DFT results

compound; symmetry; system; method; atomic volume [Å3/atom]; measured
orthorhombic ordered Sc₀.₇₅Ga₀.₂₅N; Pmmm, orthorhombic; -; MACE-MPA-0 (machine-learned potential); 11.1; -
orthorhombic ZnSiP₂; Pmn2₁, orthorhombic; -; PET-MAD-S 1.6 (machine-learned potential); 19.0; -
Sr2Pd2In; C2/c; +4.5% biaxial strain in the (100) plane; DFT-PBEsol; 26.1; unstrained Sr2Pd2In (C2/c): volume = 25.54 Å³/atom (diffraction)
tetragonal ordered Sn₀.₂Si₀.₈C; I4̄m2, tetragonal; -1.5% isotropic strain within the (001) plane; DFT-PBE; 11.3; -
monoclinic ordered Ti₀.₂₅Hf₀.₇₅O₂; C2/m, monoclinic; -; DFT-PBE; 12.2; -
cubic EuPdCdHg; F4̄3m, cubic; -; DFT-PBEsol; 21.5; -
MgSnCSe; R3m; -; RPBE; 23.3; -
tetragonal FeCoB₂; I4̄m2, tetragonal; -; DFT-PBEsol; 7.7; -
rhombohedral ordered Mg₀.₅Zn₀.₅SnO₃; R3, rhombohedral; -; SevenNet-0 (machine-learned potential); 11.8; -
W2MoO9; Cmmm; -2.25% uniaxial strain along [010]; PET-OMAD-S (machine-learned potential); 14.8; -
Ga3AlN4; Pm; -; MACE-MPA-0 (machine-learned potential); 11.4; -
rhombohedral ordered Cd₀.₄Hg₀.₆S₀.₆Se₀.₄; R3m, rhombohedral; -; DFT-PBEsol; 26.6; -
RuCo2NiSi8; Cm; -; DFT-r2SCAN; 13.2; -
orthorhombic ordered GaP₀.₂₅As₀.₇₅; Pmm2, orthorhombic; -; PET-OMat-S (machine-learned potential); 23.0; -
R8 Si; R3̄, rhombohedral; at 5 gigapascals; SCC-DFTB (tight binding); 17.4; Si (Fd-3m) at ambient pressure: volume = 20.02 Å³/atom (300 K, diffraction)
orthorhombic Ta₂TiNbO₈; Imm2, orthorhombic; -; DFT-PBE; 11.8; -
monoclinic ordered In₁.₅Al₀.₅BAs₃; Cm, monoclinic; at 2.5 gigapascals; DFT-PBEsol; 21.1; -
HfGeTi2O8; P422; -; DFT-PBE; 10.1; -
tetragonal Pt₆InBi; P4/mmm, tetragonal; -; DFT-PBE; 17.3; -
trigonal TaSi₅C₄Ge₂; P3m1, trigonal; -; SevenNet-0 (machine-learned potential); 13.7; -
PtPdSi2; Pmn21; -; PET-OMat-S (machine-learned potential); 15.2; -
cubic BaZrO₃; -; optimized from Pm-3m input geometry; DFT (LDA); 14.3; volume = 14.73 Å³/atom (diffraction)
orthorhombic ZrNb₃; Cmmm, orthorhombic; -2.4% isotropic strain within the (001) plane; DFT-PBEsol; 18.2; -
ZrHf2NbN4; Cmmm; -2.4% uniaxial strain along [010]; MACE-MPA-0 (machine-learned potential); 11.5; -
cubic CoAl₃; Pm3̄m, cubic; under uniaxial strain of +1.2% in the [111] direction; SevenNet-l3i5 (machine-learned potential); 13.6; -
tetragonal ordered ZnS₀.₅Se₀.₅; P4̄m2, tetragonal; -; CHGNet 0.3.0 (machine-learned potential); 21.8; -
orthorhombic Li₂SiO₃; Cmc2₁, orthorhombic; -1.6% isotropic strain within the (100) plane; PET-OMat-S (machine-learned potential); 9.9; unstrained Li2SiO3 (Cmc21): volume = 9.84 Å³/atom (diffraction)
rhombohedral ordered AgTa₀.₅Nb₀.₅O₃; R3, rhombohedral; -; MACE-MPA-0 (machine-learned potential); 12.7; -
tetragonal Fe₂Ni; I4/mmm, tetragonal; +1.6% isotropic strain within the (001) plane; MACE-MPA-0 (machine-learned potential); 11.7; -
cubic Ba₂MnMoO₆; Fm3̄m, cubic; -; MACE-MPA-0+D3(BJ) (machine-learned potential); 14.2; volume = 13.69 Å³/atom (diffraction)
cuprite-type Ag₂O; -; at 2 gigapascals; PET-OMat-S (machine-learned potential); 18.1; Ag2O (Pn-3m) at ambient pressure: volume = 17.50 Å³/atom (diffraction)
double perovskite Ba₂ZnMoO₆; -; -; MACE-MPA-0 (machine-learned potential); 13.9; -